DFT results

[HSE06] Cd4As3P5 (space group P1): unit-cell edge length a = 5.351 angstrom, b-axis length = 5.540 angstrom, unit-cell parameter c = 10.11 angstrom, density = 4.596 g/cm³, average distance from each atom to its closest neighbor = 2.359 angstrom
[HSE06] SnPbTe2 (space group #25): unit-cell edge length a = 4.543 angstrom, b-axis length = 6.434 angstrom, unit-cell parameter c = 13.75 angstrom, density = 7.203 g/cm³, average distance from each atom to its closest neighbor = 3.134 angstrom
[r²SCAN] ordered Zr0.5Ti2.5S4 (space group #65), +3% [001] uniaxial strain: unit-cell edge length a = 6.900 angstrom, b-axis length = 9.730 angstrom, unit-cell parameter c = 7.247 angstrom, density = 4.007 g/cm³, average distance from each atom to its closest neighbor = 2.463 angstrom, distance from titanium to the closest atom in its first coordination shell = 2.433 angstrom
[r²SCAN] Ni2SrSi2 (space group #139): unit-cell edge length a = 4.056 angstrom, unit-cell parameter c = 10.20 angstrom, density = 5.173 g/cm³, average distance from each atom to its closest neighbor = 2.479 angstrom
[HSE06] ZrNa2SeO6 (space group #148), biaxially strained by +2% in the (0001) plane: unit-cell edge length a = 5.479 angstrom, unit-cell parameter c = 13.01 angstrom, density = 4.599 g/cm³, average distance from each atom to its closest neighbor = 1.959 angstrom, distance from zirconium to the closest atom in its first coordination shell = 2.079 angstrom, maximum distance from Zr to its first-shell neighbors = 2.079 angstrom
[HSE06] Bi2Ba2O5 (space group #46): unit-cell edge length a = 16.01 angstrom, b-axis length = 6.581 angstrom, unit-cell parameter c = 6.762 angstrom, density = 7.204 g/cm³, average distance from each atom to its closest neighbor = 2.203 angstrom, distance from bismuth to the closest atom in its first coordination shell = 2.045 angstrom
[r²SCAN] MnP-type palladium monogermanide, biaxially strained by -1.2% in the (001) plane: unit-cell edge length a = 5.684 angstrom, b-axis length = 3.540 angstrom, unit-cell parameter c = 6.351 angstrom, density = 9.308 g/cm³, average distance from each atom to its closest neighbor = 2.486 angstrom, distance from palladium to the closest atom in its first coordination shell = 2.486 angstrom [observed: PdGe (Pnma): a = 5.8, b = 3.5 Å (powder, X-ray diffraction, on the paper's own axes)]
[PBEsol] Sn2AgNi (space group #11), -4.5% [010] uniaxial strain: unit-cell edge length a = 5.619 angstrom, b-axis length = 3.878 angstrom, unit-cell parameter c = 7.275 angstrom, density = 8.988 g/cm³, average distance from each atom to its closest neighbor = 2.652 angstrom, distance from tin to the closest atom in its first coordination shell = 2.642 angstrom
[PBEsol] Cu2HfS2Se (space group C2/m): unit-cell edge length a = 18.59 angstrom, b-axis length = 3.746 angstrom, unit-cell parameter c = 6.694 angstrom, density = 6.448 g/cm³, average distance from each atom to its closest neighbor = 2.327 angstrom, angle between the a and c axes of the conventional cell = 97.43 degrees
[r2SCAN+rVV10] Sn2PtSe6 (space group C2/m), +2% biaxial strain in the (001) plane: unit-cell edge length a = 13.99 angstrom, b-axis length = 3.875 angstrom, unit-cell parameter c = 8.620 angstrom, density = 6.622 g/cm³, average distance from each atom to its closest neighbor = 2.604 angstrom, distance from tin to the closest atom in its first coordination shell = 2.702 angstrom
[HSE06] ordered Mg0.4Zn0.6S (space group #44), +1% [010] uniaxial strain: unit-cell edge length a = 3.895 angstrom, b-axis length = 19.75 angstrom, unit-cell parameter c = 5.473 angstrom, density = 3.195 g/cm³, average distance from each atom to its closest neighbor = 2.372 angstrom, distance from sulfur to the closest atom in its first coordination shell = 2.356 angstrom
[PBEsol] CoTi2 (space group #227): unit-cell edge length a = 11.07 angstrom, density = 6.052 g/cm³, average distance from each atom to its closest neighbor = 2.478 angstrom [observed: a = 11.3 Å (cubic)]
[HSE06] RhCaO6Br (space group #149), biaxially strained by +1.2% in the (0001) plane: unit-cell edge length a = 5.071 angstrom, unit-cell parameter c = 4.979 angstrom, density = 4.775 g/cm³, average distance from each atom to its closest neighbor = 1.897 angstrom, distance from calcium to the closest atom in its first coordination shell = 2.380 angstrom, maximum distance from Ca to its first-shell neighbors = 2.380 angstrom
[PBEsol] ordered GeS0.5Te0.5 (space group #160): unit-cell edge length a = 3.970 angstrom, unit-cell parameter c = 19.70 angstrom, density = 5.650 g/cm³, average distance from each atom to its closest neighbor = 2.705 angstrom, distance from tellurium to the closest atom in its first coordination shell = 2.809 angstrom, maximum distance from Te to its first-shell neighbors = 3.047 angstrom
[r²SCAN] Al5Ni3PtIr (space group #99), biaxially strained by +2.4% in the (001) plane: unit-cell edge length a = 2.981 angstrom, unit-cell parameter c = 14.42 angstrom, density = 9.044 g/cm³, average distance from each atom to its closest neighbor = 2.537 angstrom, distance from aluminum to the closest atom in its first coordination shell = 2.504 angstrom, maximum distance from Al to its first-shell neighbors = 3.183 angstrom
[PBEsol] Pd6CoAl2 (space group Fmmm), +1% biaxial strain in the (001) plane: unit-cell edge length a = 4.026 angstrom, b-axis length = 10.51 angstrom, unit-cell parameter c = 11.87 angstrom, density = 9.936 g/cm³, average distance from each atom to its closest neighbor = 2.540 angstrom, distance from aluminum to the closest atom in its first coordination shell = 2.508 angstrom
[HSE06+D3] krypton (Kr) (space group #194), at 8 GPa: unit-cell edge length a = 3.450 angstrom, unit-cell parameter c = 5.634 angstrom, density = 4.793 g/cm³, average distance from each atom to its closest neighbor = 3.450 angstrom, distance from krypton to the closest atom in its first coordination shell = 3.450 angstrom, maximum distance from Kr to its first-shell neighbors = 3.450 angstrom [observed: Kr (P63/mmc): a = 4 Å (film, 26 K); Kr (fcc, Fm-3m) at ambient pressure: density = 3 g/cm³ (85 K, X-ray)]
[PBEsol] Cr2ThGe2 (space group #139): unit-cell edge length a = 4.094 angstrom, unit-cell parameter c = 10.60 angstrom, density = 8.995 g/cm³, average distance from each atom to its closest neighbor = 2.608 angstrom, distance from chromium to the closest atom in its first coordination shell = 2.470 angstrom, maximum distance from Cr to its first-shell neighbors = 2.470 angstrom [observed: a = 4.11, c = 10.83 Å (powder X-ray diffraction)]
[r²SCAN] Hg4Cd2Se3S3 (space group #1): unit-cell edge length a = 7.401 angstrom, b-axis length = 7.401 angstrom, unit-cell parameter c = 7.409 angstrom, density = 6.817 g/cm³, average distance from each atom to its closest neighbor = 2.583 angstrom, distance from selenium to the closest atom in its first coordination shell = 2.646 angstrom
[rVV10] C18H12N2Se2 (space group #2), at 6 GPa: unit-cell edge length a = 3.241 angstrom, b-axis length = 7.660 angstrom, unit-cell parameter c = 12.33 angstrom, density = 2.327 g/cm³, average distance from each atom to its closest neighbor = 1.195 angstrom, distance from carbon to the closest atom in its first coordination shell = 1.082 angstrom
[HSE06] UBa2Na2O2S4 (space group #2), +3.6% [001] uniaxial strain: unit-cell edge length a = 6.339 angstrom, b-axis length = 6.753 angstrom, unit-cell parameter c = 7.075 angstrom, density = 4.560 g/cm³, average distance from each atom to its closest neighbor = 2.453 angstrom, distance from oxygen to the closest atom in its first coordination shell = 1.847 angstrom
[r²SCAN] Al4CaBaSe4Te4 (space group #21): unit-cell edge length a = 6.514 angstrom, b-axis length = 11.66 angstrom, unit-cell parameter c = 11.46 angstrom, density = 4.241 g/cm³, average distance from each atom to its closest neighbor = 2.601 angstrom, distance from aluminum to the closest atom in its first coordination shell = 2.387 angstrom
[r2SCAN+rVV10] Hf3SSe2Te3 (space group #156): unit-cell edge length a = 3.831 angstrom, unit-cell parameter c = 19.42 angstrom, density = 7.456 g/cm³, average distance from each atom to its closest neighbor = 2.734 angstrom
[PBEsol] Fe2CoAlC (space group P4/mmm), at 3 GPa: unit-cell edge length a = 3.685 angstrom, unit-cell parameter c = 3.679 angstrom, density = 6.967 g/cm³, average distance from each atom to its closest neighbor = 1.994 angstrom, distance from aluminum to the closest atom in its first coordination shell = 2.604 angstrom, maximum distance from Al to its first-shell neighbors = 2.606 angstrom
[HSE06] Pb4SSe2Te (space group #160), R3m ordering, 20% unlike pairs: unit-cell edge length a = 4.387 angstrom, unit-cell parameter c = 42.99 angstrom, density = 7.971 g/cm³, average distance from each atom to its closest neighbor = 3.073 angstrom
[r²SCAN] InNi2 (space group #62), +1.5% [001] uniaxial strain: unit-cell edge length a = 5.305 angstrom, b-axis length = 3.886 angstrom, unit-cell parameter c = 7.913 angstrom, density = 9.454 g/cm³, average distance from each atom to its closest neighbor = 2.569 angstrom, distance from indium to the closest atom in its first coordination shell = 2.548 angstrom
[r²SCAN] PdZr2Si2 (space group #71), +1% [010] uniaxial strain: unit-cell edge length a = 3.796 angstrom, b-axis length = 5.461 angstrom, unit-cell parameter c = 8.235 angstrom, density = 6.713 g/cm³, average distance from each atom to its closest neighbor = 2.562 angstrom, distance from palladium to the closest atom in its first coordination shell = 2.444 angstrom
[HSE06+D3] C6H11NSe5 (space group #1): unit-cell edge length a = 6.337 angstrom, b-axis length = 6.882 angstrom, unit-cell parameter c = 7.575 angstrom, density = 2.697 g/cm³, average distance from each atom to its closest neighbor = 1.266 angstrom, distance from hydrogen to the closest atom in its first coordination shell = 1.034 angstrom
[r²SCAN] ordered Mg3In0.5Al0.5 (space group #123): unit-cell edge length a = 4.400 angstrom, unit-cell parameter c = 8.818 angstrom, density = 2.798 g/cm³, average distance from each atom to its closest neighbor = 3.079 angstrom
[r²SCAN] LiNaPb2Cl6 (space group R3), R3 order with 100% unlike pairs: unit-cell edge length a = 7.065 angstrom, unit-cell parameter c = 18.33 angstrom, density = 4.130 g/cm³, average distance from each atom to its closest neighbor = 2.659 angstrom
[r2SCAN+D3(BJ)] magnesium titanate (MgTiO3) (space group #99): unit-cell edge length a = 3.685 angstrom, unit-cell parameter c = 4.494 angstrom, density = 3.271 g/cm³, average distance from each atom to its closest neighbor = 1.875 angstrom [observed: MgTiO3 (hexagonal, R-3): density = 4 g/cm³ (approximate)]
[r²SCAN] Sr3C (space group #67): unit-cell edge length a = 6.845 angstrom, b-axis length = 21.81 angstrom, unit-cell parameter c = 3.966 angstrom, density = 3.083 g/cm³, average distance from each atom to its closest neighbor = 2.932 angstrom, distance from strontium to the closest atom in its first coordination shell = 2.604 angstrom